Computed values

## hexagonal KIr$_{2}$In$_{9}$ (space group P6/mmm, No. 191)
r²SCAN results
calculated energy gap: 0.00 eV

## monoclinic B$_{8}$Se$_{12}$S$_{3}$I$_{6}$ (space group P2$_{1}$/m, No. 11)
r2SCAN+rVV10 results
remark: without LO-TO splitting
highest-frequency Γ mode without LO–TO splitting: 958 cm⁻¹

## tetragonal Ca$_{2}$FePdO$_{4}$ (space group I4/mmm, No. 139)
r²SCAN results
atomic volume: 12.3 Å³/atom

## Mn2RuGe (space group P4/mmm)
r²SCAN results
decomposition energy ΔE$_{d}$ (compound minus competing phases): 31 meV per atom
N(E$_{F}$): 0.68 per eV per atom

## cubic nickel(II) sulfide (space group Fm$\bar{3}$m, No. 225)
r2SCAN+rVV10 results
D$_{calc}$: 5.44 g/cm3
crystal binding energy relative to isolated atoms: 4.46 eV atom⁻¹
N(E$_{F}$): 0.037 per eV per atom
experimental value: NiS (millerite, R3m): density 5.4 g/cm³ (specific gravity of mineral), cohesive energy 4.12 eV per atom

## monoclinic Pb$_{2}$PtI$_{6}$ (space group P2$_{1}$/c, No. 14)
r2SCAN+rVV10 results
formation energy from the elements: -0.49 eV atom⁻¹

## TlCu2O2 (space group Imma)
r²SCAN results
atomic volume: 15.0 Å³/atom
experimental value: volume 14.99 Å³/atom (diffraction)

## orthorhombic W$_{4}$NiB$_{4}$H (space group Immm, No. 71)
r²SCAN results
formation energy from the elements: -0.26 eV atom⁻¹